HfZr₂N₃ [P3̄m1, #164], -3% (0001) biaxial strain by r2SCAN -> calculated band-gap energy 0.00 eV
YBa₂NbO₆ [P4/mmm, #123] by PBE (remark: doubtful: the gap is so narrow that the bands may be inverted) -> CBM effective mass 0.49 m0
YScGaN₃ [Imm2, #44] by r2SCAN -> reciprocal of the direction-averaged inverse hole effective mass 0.513 m0
PbSe [P63/mmc] by rVV10 -> cell volume per atom 36.9 Å³ per atom; vs measured: PbSe (Fm-3m): volume 28.45 Å³/atom (120 K, diffraction)
CaBaS2 [R-3m] by SevenNet-0 (machine-learned potential) -> formation energy -2.10 eV atom⁻¹
α-lithium aluminium oxide [R3̄m, #166], under 12 GPa by rigid-ion Morse (force field) -> cell volume per atom 7.5 Å³ per atom; vs measured: LiAlO2 (P41212) at ambient pressure: volume 10.52 Å³/atom (diffraction)
LuYAl₂O₆ [R32, #155] by SevenNet-0 (machine-learned potential) -> cell volume per atom 10.2 Å³ per atom
cubic SrNbO₃, -1.5% (110) biaxial strain by PET-OMat-S (machine-learned potential) -> energy relative to the unstrained structure 5.240 meV/atom, average of the two in-plane principal stresses (tension taken as positive) -4.169 GPa
Ga₆PAs₃Sb₂ [Cm, #8] by LDA (remark: doubtful: it includes the strain energy of another functional's geometry) -> formation energy 0.00 eV atom⁻¹
aluminium antimonide [I4̄m2, #119] by WC (remark: doubtful: it includes the strain energy of another functional's geometry) -> total energy per atom referenced to the wurtzite (B4) structure 175.2 meV/atom
CdHgSeTe [Pmm2] by PBE -> d_max from Te to its first coordination shell 2.845 angstrom
In₄SiO₈ [C2/m, #12] by WC -> calculated E_g^dir 1.388 eV